First-principles data

LiBa2AgP2 in P-6m2 was studied in SOGGA11, where its volume equals 26.5 Å³/atom.

Within PBEsol, CaSiH6 in R-3 is found to have a volume of 8.8 Å³/atom.

Ba₃O in Cmme was studied in HSE06, where its volume equals 56.1 Å³/atom.

W3MoO12 in I4mm (at 6 GPa) was studied in HSE06, where its volume equals 13.4 Å³/atom.

HfTiCl6 in Fm-3m was studied in SevenNet-l3i5 (machine-learned potential), where its volume equals 30.2 Å³/atom.

LiV₇ in I4/mmm was studied in PBEsol, where its volume equals 12.9 Å³/atom.

AlNi₂AgTe₄ in I4̄2m was studied in r2SCAN+rVV10, where its volume equals 26.1 Å³/atom.

Within MACE-MPA-0 (machine-learned potential), CaHfN2O8 in P-3 is found to have a volume of 11.3 Å³/atom.

Within r2SCAN, TiAgLaO₄ in P4/nmm is found to have a volume of 13.4 Å³/atom. Experimentally, it has a volume of 13.31 Å³/atom (diffraction).

Nb5Mn4Ru in P4/mmm (+1% biaxial strain in the (001) plane) was studied in PBEsol, where its volume equals 14.4 Å³/atom.

Within r2SCAN, PbCu₂Te₃ in Imm2 (at 2 GPa) is found to have a volume of 28.6 Å³/atom.

InNi₂ in Pnma (+1% uniaxial strain along [001]) was studied in PBEsol, where its volume equals 13.4 Å³/atom. Experiment gives unstrained InNi2 (P63/mmc) a volume of 13.56 Å³/atom (diffraction).